First-principles data

Sn3ZnO4 [Amm2], gallium-for-zinc substitution (GaZn) (site 1 of 2), substituted fraction x = 1/4; MACE-MPA-0+D3(BJ) (machine-learned potential); substitution energy: -0.40 eV
SrMgPdSi2 [I-4m2], (100) surface, 8.5 Å film; r2SCAN (remark: doubtful); density of states within about 0.2 eV of the Fermi level: 0.427 states/eV per atom
Sn2PtS5Se [Cm]; MS-B86bl; mean electron mass: 0.81 electron masses
CoCuSn3 [P6_3mc]; r2SCAN; theoretical band gap: 0.00 eV
Mg2LaZn4 [I4/mmm]; SevenNet-l3i5 (machine-learned potential); volume: 19.9 Å³ per atom
Cs3HSe2O8 [C2/m], phosphorus-for-oxygen substitution (PO) (site 2 of 3), 3.12% P-doped; r2SCAN0; theoretical widest gap near the Fermi level: 3.973 eV; theoretical gap between filled and empty levels: 3.973 eV; net spin moment of the cell: 1 μB; largest spin moment on one atom: 0.133 μB
Sc6RuGe2 [P-62m], (10-10) surface plane, film thickness 6.2 Å; r2SCAN; mean distance to the nearest neighbour: 2.709 Å; distance between the film's outermost nuclei: 4.779 Å; shortest distance between two atoms: 2.652 Å
tribarium silicate (Ba3SiO5) [I4/mcm]; evGW0@r2SCAN; theoretical widest gap near the Fermi level: 5.271 eV; theoretical gap between filled and empty levels: 5.271 eV
ordered Ba1.5Ca0.5Mg [P4/mmm], (101) surface plane, film thickness 8.2 Å; r2SCAN; mean distance to the nearest neighbour: 3.683 Å; distance between the film's outermost nuclei: 6.941 Å; shortest distance between two atoms: 3.636 Å
TaMn, (110)-oriented film, approximately 13 Å thick; PBEsol; lattice constant a: 3.026 Å; lattice constant b: 4.279 Å; mean distance to the nearest neighbour: 2.571 Å; height between the outermost atoms: 10.70 Å
ordered Zn0.5Cd0.5SnAs2 [I-4]; rev-vdW-DF2; theoretical band gap: 0.00 eV
Zr3NbPd2 [P4/mmm]; r2SCAN+D3(BJ); volume: 18.8 Å³ per atom
La4AgZn3 [P4/mmm], palladium-for-silver substitution (PdAg), substituted fraction x = 1/4; r2SCAN+D3(BJ)-ATM+SOC (remark: doubtful: it includes the strain energy of another functional's geometry); substitution energy: -1.01 eV
Y2Au2Bi [P4/mbm]; r2SCAN; density of states within about 0.2 eV of the Fermi level: 0.494 states/eV per atom
CaRhZn2 [Cmcm]; PET-OMat-S (machine-learned potential) (remark: doubtful: the cell is unstable against strain in DFT); bulk modulus: 43 GPa
Ti6AlInO2 [Amm2]; PBEsol; density of states within about 0.4 eV of the Fermi level: 0.645 states/eV per atom; energy of mixing from Ti3InO and Ti3AlO in the Cmcm structure: 3.227 meV/atom
barium nickel trioxide (BaNiO3) [P6_3mc], sodium-for-nickel substitution (NaNi), substituted fraction x = 1/6; PBEsol; lattice constant a: 5.562 Å; lattice constant c: 4.964 Å; mean distance from the doped site to its 6 nearest neighbours: 2.237 Å; change in volume per atom: 2.664 %
SrCu [Pnma]; OFR2; density of states within about 0.4 eV of the Fermi level: 0.567 states/eV per atom
Ba2ScIrO6 [Fm-3m], neutral O vacancy, 30-atom cell; PBEsol; density of states within about 0.4 eV of the Fermi level: 0.452 states/eV per atom; spin polarisation near the Fermi level: -25.39 %; net spin moment of the cell: 5.494 μB; largest spin moment on one atom: 0.925 μB
HfPd9Zn2 [P4/mmm], copper-for-palladium substitution (CuPd) (site 3 of 4), substituted fraction x = 1/18; MACE-MPA-0 (machine-learned potential); substitution energy: -0.08 eV
Mn2FeAs [F-43m], (110) surface plane, film thickness 4.0 Å; PBEsol+SOC; net moment: 2.06 μB per atom
Ca3MnNiO6 [R-3c]; DD-PBE0 (remark: not the ground state); theoretical widest gap near the Fermi level: 3.767 eV; theoretical gap between filled and empty levels: 3.767 eV; largest spin moment on one atom: 2.634 μB [expt.: ordered moment = 2.2 μB (for Mn, neutron powder diffraction)]
V2In [I4/mmm], (110) surface plane, film thickness 6.7 Å; r2SCAN; work function: 4.47 eV
Y8Ag2Ga, (100)-oriented film, approximately 8 Å thick, indexed in the unit cell of the ordered structure; WC; work function: 2.72 eV